Computed values

Compound; Space group; Case; Theory; Remark; Result; measured
Zr2TiSSe5; Cm; -; r²SCAN+D3(BJ); -; V/N 24 Å³ per atom; -
NiPt3Ge2Si2; #6; -; DFT (PBEsol); -; density of states within about 0.2 eV of the Fermi energy 0.283 states/eV per atom; -
ordered Hf0.5Zr0.5O2; #115; [001]–[110] shear strain: +3%; DFT (PBEsol); -; "strain energy 0.925 meV per atom; shear stress 0.912 GPa"; -
InNaBr4; #156; -1.5% strain along the [11-20] axis, no transverse cell relaxation; PBE+D3(BJ); -; "strain energy 0.758 meV per atom; longitudinal stress in uniaxial tension (+) or compression (−) -0.596 GPa"; -
Pt2LaSi; #166; -; PET-OMat-S (machine-learned potential); -; lowest zone-center optical phonon frequency (negative if imaginary) 79.69 cm-1; -
AuNb; #129; -; r2SCAN meta-GGA; doubtful; theoretical density 13.54 g/cm³; -
tetragonal RuTa; -; +1.2% uniaxial strain parallel to [100]; WC; -; V/N 16 Å³ per atom; unstrained RuTa (P4/mmm): volume 15.96 Å³/atom (diffraction)
Li3AlN2; I41/amd; -; DFT (PBEsol); doubtful; lattice constant c 9.951 Å; -
ZnGe3O7; C2; -; rigid-ion Morse (force field); without LO-TO splitting; ω_max(Γ) 962 cm-1; -
Ag2CO3; #194; -; r2SCAN meta-GGA; -; "theoretical density 5.639 g/cm³; mean NN distance 1.698 Å; cell parameter a 5.142 Å; lattice constant c 7.092 Å; mean Ag-site bond distance (CN = 6) 2.509 Å"; Ag2CO3 (P21/m): density 6.08 g/cm³ (298 K)
AuI; #138; (001) plane strained biaxially by +4.5%; PBE+D3(BJ); -; "strain energy 6.682 meV per atom; direction-averaged in-plane stress σip (positive for tension) 0.644 GPa"; -
ordered LiTa0.5Nb0.5Se3; #146; -; SevenNet-0 (machine-learned potential); -; V/N 23 Å³ per atom; -